Computed values

DFT (PBE) predicts that orthorhombic VW in Cmmm (-1% (001) biaxial strain) has a density of states at the Fermi energy of 0.878 states/eV per atom, a mean Fermi velocity ⟨vF⟩ of 5.109 10⁵ m/s and a mean in-plane normal stress in the tension-positive convention of -3.663 GPa. LDA (VWN) gives tetragonal PdPbBi in I4mm ((001) biaxial strain, ε∥ = +1.5%, ε⊥ = 0) a density of states at the Fermi energy of 0.445 states/eV per atom and a mean Fermi velocity ⟨vF⟩ of 8.343 10⁵ m/s. rVV10 predicts that trigonal ScGe₂InTe₅ in P3m1 (+1% (0001) biaxial strain) has a density of states at the Fermi energy of 0.113 states/eV per atom, an E_strain of 1.299 meV/atom and a mean in-plane normal stress in the tension-positive convention of 0.715 GPa. DFT (r2SCAN) gives orthorhombic AgAl in Pmmn a density of states at the Fermi energy of 0.216 states/eV per atom. DFT (PBE) predicts that tetragonal WSeO₆ in P4/mmm (3 GPa) has a density of states at the Fermi energy of 0.555 states/eV per atom. r2SCAN+D3(BJ)-ATM predicts that rock-salt TiN in Fm-3m has a density of states at the Fermi energy of 0.406 states/eV per atom and a mean Fermi velocity ⟨vF⟩ of 7.403 10⁵ m/s. DFT (PBE) predicts that fcc Co has a density of states at the Fermi energy of 1.243 states/eV per atom, a mean Fermi velocity ⟨vF⟩ of 3.646 10⁵ m/s, a DOS spin polarization near EF of -75.47 %, a G_Hill of 101.5 GPa, a VRH Young's modulus of 263.0 GPa and an elastic tensor component C11 of 292.7 GPa. In experiments on Co (Fm-3m), the Young's modulus is 199.7 GPa (β (fcc), 298 K) and the C11 is 225 GPa (298 K). In experiments on Co (ε, hexagonal, P63/mmc), the shear modulus is 76 GPa. DFT-LDA gives hcp Pd in P63/mmc (remark: doubtful) a density of states at the Fermi energy of 2.362 states/eV per atom. DFT (PBEsol) gives LaCo2As2 in I4/mmm (+1.5% biaxial strain in the (001) plane) a density of states at the Fermi energy of 0.448 states/eV per atom, a DOS spin polarization near EF of -0.65 %, a largest single-site spin moment (m_max) of 0.824 μB, an E_strain of 3.833 meV/atom and a mean in-plane normal stress in the tension-positive convention of 2.755 GPa. r2SCAN+rVV10 gives tetragonal PbRu₂SnO₆ in P4/mmm (remark: doubtful) a density of states at the Fermi energy of 0.305 states/eV per atom and a largest single-site spin moment (m_max) of 1.033 μB. DFT (r2SCAN) gives orthorhombic HfTa₃C₄ in Pmmm (remark: doubtful: the k-mesh, or the interpolation on it, may be too coarse) a density of states at the Fermi energy of 0.321 states/eV per atom. SCAN gives orthorhombic Ni₂Ag₃Cu₂Ga in Pmmm a density of states at the Fermi energy of 0.282 states/eV per atom. DFT (r2SCAN) predicts that orthorhombic RuWO₅ in Amm2 ((100) biaxial strain, ε∥ = +1.5%, ε⊥ = 0) has a density of states at the Fermi energy of 0.218 states/eV per atom. DFT (PBE) gives orthorhombic MnPtPd₂Fe₄ in Pmmm a density of states at the Fermi energy of 0.834 states/eV per atom, a DOS spin polarization near EF of -56.35 % and a largest single-site spin moment (m_max) of 3.492 μB. rev-vdW-DF2 predicts that L11 NiCu has a density of states at the Fermi energy of 0.763 states/eV per atom and a mean Fermi velocity ⟨vF⟩ of 3.943 10⁵ m/s. DFT (PBE) gives BaSrMn2O6 in P4/mmm (remark: not the ground state) a density of states at the Fermi energy of 0.407 states/eV per atom, a DOS spin polarization near EF of 53.35 % and a largest single-site spin moment (m_max) of 2.878 μB. DFT (PBE) gives rock-salt HfN in Fm-3m a density of states at the Fermi energy of 0.299 states/eV per atom and a mean Fermi velocity ⟨vF⟩ of 11.17 10⁵ m/s. PBE+SOC gives tetragonal PbCdO₂ in P4/mmm a density of states at the Fermi energy of 0.100 states/eV per atom. r2SCAN+rVV10 gives SnGe in P63/mmc (remark: doubtful) a density of states at the Fermi energy of 0.441 states/eV per atom and a mean Fermi velocity ⟨vF⟩ of 10.78 10⁵ m/s. PBE+D3(BJ) predicts that monoclinic AuSbS₂ in C2/m (2 GPa) has a density of states at the Fermi energy of 0.242 states/eV per atom. DFT (PBEsol) predicts that rhombohedral MgCoO₂ in R-3m (4 GPa) has a density of states at the Fermi energy of 0.648 states/eV per atom, a mean Fermi velocity ⟨vF⟩ of 1.493 10⁵ m/s, a DOS spin polarization near EF of -100 % and a largest single-site spin moment (m_max) of 2.496 μB. optB88-vdW predicts that trigonal Ge₂VSbSe₅ in P3m1 has a density of states at the Fermi energy of 0.335 states/eV per atom, a DOS spin polarization near EF of 99.78 % and a largest single-site spin moment (m_max) of 2.033 μB. AM05 predicts that cubic Sb in Pm-3m (0.5 GPa) has a density of states at the Fermi energy of 0.457 states/eV per atom and a mean Fermi velocity ⟨vF⟩ of 16.56 10⁵ m/s. DFT-LDA predicts that ScCd4 in I4/m has a density of states at the Fermi energy of 0.521 states/eV per atom. DFT (PBE) predicts that orthorhombic HfTiSi₂ in Pmc2₁ (remark: doubtful) has a density of states at the Fermi energy of 0.250 states/eV per atom. LDA+SOC gives fluorite-type NiSi₂ a density of states at the Fermi energy of 0.288 states/eV per atom and a mean Fermi velocity ⟨vF⟩ of 6.707 10⁵ m/s. DFT (PBE) predicts that monoclinic Pd₂HgAg in C2/m has a density of states at the Fermi energy of 0.497 states/eV per atom, a mean Fermi velocity ⟨vF⟩ of 5.766 10⁵ m/s, a G_Hill of 32.07 GPa, a VRH Young's modulus of 88.22 GPa, a ν_VRH of 0.375 and a longitudinal sound velocity vl (polycrystalline) of 3.581 km s⁻¹. DFT (r2SCAN) gives rhombohedral TiV₃O₆ in R3 (-0.5% (0001) biaxial strain) a density of states at the Fermi energy of 0.676 states/eV per atom, a DOS spin polarization near EF of 6.88 % and a largest single-site spin moment (m_max) of 1.526 μB. DFT (PBEsol) gives Rb2NbPAs in Immm (on the lattice of Rb2VPAs) a density of states at the Fermi energy of 1.768 states/eV per atom. DFT (r2SCAN) gives trigonal V₃S₄Se₂ in P-3m1 a density of states at the Fermi energy of 0.341 states/eV per atom, a DOS spin polarization near EF of 85.52 % and a largest single-site spin moment (m_max) of 1.141 μB. PBE+D3 gives orthorhombic Au₂BrI in Amm2 ((010) biaxial strain, ε∥ = +2%, ε⊥ = 0) a density of states at the Fermi energy of 0.091 states/eV per atom. WC predicts that hexagonal Zn₂SbI in P-6m2 (0.5 GPa) has a density of states at the Fermi energy of 0.325 states/eV per atom and a mean Fermi velocity ⟨vF⟩ of 7.138 10⁵ m/s.